We ran MACE-MPA-0 (machine-learned potential) on B1 PbTe (remark: without LO-TO splitting) and found that its maximum zone-center phonon frequency (no LO-TO splitting) is 33 cm-1. As measured, it has a highest zone-centre phonon of 31.69 cm⁻¹ (300 K, zone-centre TO phonon).
We ran r²SCAN on GeTe (space group F-43m, no. 216) and found that its total energy with respect to the NaCl-type structure is 276.3 meV atom⁻¹.
When Sn4S5SeTe2 (space group Cm) is calculated with PBEsol, the mean atomic volume is 25.7 Å³/atom.
When L10 FePd (space group P4/mmm, no. 123) is calculated with PBEsol, the ΔHf is -0.03 eV/atom.
We ran r²SCAN on K4ZnAsP (space group R3m, no. 160) (-1.5% strain applied along the [11-20] axis) (remark: doubtful) and found that its reciprocal of the direction-averaged inverse hole effective mass is 2.409 mₑ.
When Al3P2As (space group P3m1, no. 156) is calculated with PBEsol, the frequency of the lowest Γ-point optical mode (negative values denote imaginary frequencies) is 74.32 cm-1.
When NbHf2C2N (space group P3m1, no. 156) is calculated with r²SCAN, the electronic density of states near the Fermi level (within about 0.2 eV) is 0.235 states/eV per atom.
We ran PBE on SnGeO2S2 (space group Cmmm) (at 4 GPa) (remark: doubtful) and found that its electronic density of states near the Fermi level (within about 0.2 eV) is 0.111 states/eV per atom.
When Pt4GeSi (space group P-6m2) is calculated with PBEsol, the mean atomic volume is 14.9 Å³/atom.
We ran PBEsol on HfPtSi (space group Pnma, no. 62) (-3% strain applied along the [001] axis) and found that its E_strained − E_unstrained is 14.64 meV atom⁻¹ and its longitudinal stress in uniaxial tension (+) or compression (−) is -9.986 GPa.
When Co3S4 (space group Fd-3m, no. 227) (sheared by +3.6% between the [110] and [001] axes) is calculated with PBE, the average nearest-neighbor distance is 2.164 angstrom, the shortest Co–X distance (X in the first shell) is 2.123 angstrom and the distance from cobalt to the furthest atom in its first coordination sphere is 2.259 angstrom.
We ran r²SCAN on Sn2S3Te (space group C2, no. 5) (P = 1.5 GPa) and found that its lattice constant a is 11.83 angstrom, its b is 5.659 angstrom, its lattice parameter c is 5.790 angstrom, its theoretical density is 4.386 g/cm3, its average nearest-neighbor distance is 2.466 angstrom and its shortest S–X distance (X in the first shell) is 2.414 angstrom.
We ran SevenNet-l3i5 (machine-learned potential) on ThSbSe (space group P4/nmm) and found that its frequency of the lowest Γ-point optical mode (negative values denote imaginary frequencies) is 45.37 cm-1.
We ran PBE+D3(BJ) on Al2SeS (space group P-6m2, no. 187) (biaxial ε∥ = -1.2%, (0001) plane) (remark: without LO-TO splitting) and found that its maximum zone-center phonon frequency (no LO-TO splitting) is 492 cm-1.
We ran GFN1-xTB (tight binding) on GaAlP2 (space group P3m1) (+1.6% uniaxial strain along [0001], other dimensions held) and found that its E_strained − E_unstrained is 2.457 meV atom⁻¹ and its longitudinal stress in uniaxial tension (+) or compression (−) is 2.218 GPa.
When SnSiO4 (space group P2, no. 3) (biaxial ε∥ = -2%, (001) plane) is calculated with PBEsol, the distance from oxygen to the furthest atom in its first coordination sphere is 1.941 angstrom and the εzz (z normal to the (001) plane) is 1.216 %.
When Cs3NbO8 (space group I-42m, no. 121) is calculated with PBEsol, the ΔHf is -1.46 eV/atom.
When PbSe (space group Fm-3m) (on the lattice of PbS) is calculated with PBEsol, the longitudinal sound speed in the polycrystalline material is 3.750 km/s, the vt (polycrystal) is 1.974 km/s and the Debye temperature (elastic) is 222.7 K. As measured, unstrained PbSe (Fm-3m) has a longitudinal speed of sound of 3200 m/s, or 3.2 km/s (300 K, ultrasonic pulse-echo). As measured, unstrained PbSe (NaCl type, Fm-3m) has a transverse speed of sound of 1760 m/s. As measured, unstrained PbSe (rock-salt, Fm-3m) has a Debye temperature of 141 K.
When TiMo3CN3 (space group P3m1, no. 156) is calculated with MS2, the electronic density of states near the Fermi level (within about 0.2 eV) is 0.311 states/eV per atom.
We ran PBEsol on TiTaN2 (space group P4/mmm, no. 123) (biaxial ε∥ = +2%, (001) plane) and found that its mean atomic volume is 10.3 Å³/atom.
We ran HSE06@PBE on CsNaClI (space group R3m, no. 160) and found that its theoretical bandgap is 4.42 eV.
We ran AM05 on Rb2ClBr (space group P4mm, no. 99) and found that its reciprocal of the direction-averaged inverse hole effective mass is 1.512 mₑ.
We ran LDA on CuO (space group P42/mmc, no. 131) (biaxial ε∥ = +2%, (001) plane) and found that its mean atomic volume is 10.8 Å³/atom. As measured, unstrained CuO (C2/c) has a volume of 10.13 Å³/atom (diffraction).
When Ga2AlP2Sb (space group Imm2, no. 44) is calculated with PBEsol, the frequency of the lowest Γ-point optical mode (negative values denote imaginary frequencies) is 65.19 cm-1.